{"compound": "orthorhombic VRuCoNi", "space_group": "Pmmm", "method": "DFT (PBEsol)", "cell volume per atom [Å3/atom]": 12}
{"compound": "tetragonal V₂Sb", "space_group": "I4/mmm", "method": "rSCAN", "cell volume per atom [Å3/atom]": 16}
{"compound": "orthorhombic C₄H₆I₂N₂Zn", "space_group": "Cmcm", "system": "at 4 GPa", "method": "r²SCAN+D3(BJ)", "cell volume per atom [Å3/atom]": 14, "experimental value": "C4H6I2N2Zn (Cmcm) at ambient pressure: volume 17.37 Å³/atom (220 K, diffraction)"}
{"compound": "B19 MoRh", "system": "-1% biaxial strain in the (100) plane", "method": "r2SCAN meta-GGA", "cell volume per atom [Å3/atom]": 14}
{"compound": "Zr3Se2Te4", "space_group": "P-3m1", "system": "-0.75% biaxial strain in the (0001) plane", "method": "r²SCAN+D3(BJ)", "cell volume per atom [Å3/atom]": 29}
{"compound": "Ta3TiC2Ge2", "space_group": "P3m1", "method": "rMS-RPBEl", "cell volume per atom [Å3/atom]": 14}
{"compound": "monoclinic Pt₅Cu₇", "space_group": "Cm", "system": "-1.5% biaxial strain in the (001) plane", "method": "MEAM (force field)", "cell volume per atom [Å3/atom]": 13}
{"compound": "triclinic CrFe₂S₄", "space_group": "P-1", "method": "SevenNet-0 (machine-learned potential)", "cell volume per atom [Å3/atom]": 15}
{"compound": "cubic Ta₇Co", "space_group": "Im-3m", "method": "HISS", "cell volume per atom [Å3/atom]": 17}
{"compound": "trigonal Sr₂SnTe₃", "space_group": "P-3m1", "method": "MACE-MPA-0 (machine-learned potential)", "cell volume per atom [Å3/atom]": 37}
{"compound": "orthorhombic Cd₃MgS₂Te₂", "space_group": "Pmm2", "system": "-1.6% biaxial strain in the (100) plane", "method": "r2SCAN meta-GGA", "cell volume per atom [Å3/atom]": 29}
{"compound": "AuAg4", "space_group": "Immm", "method": "DFT (PBEsol)", "cell volume per atom [Å3/atom]": 17}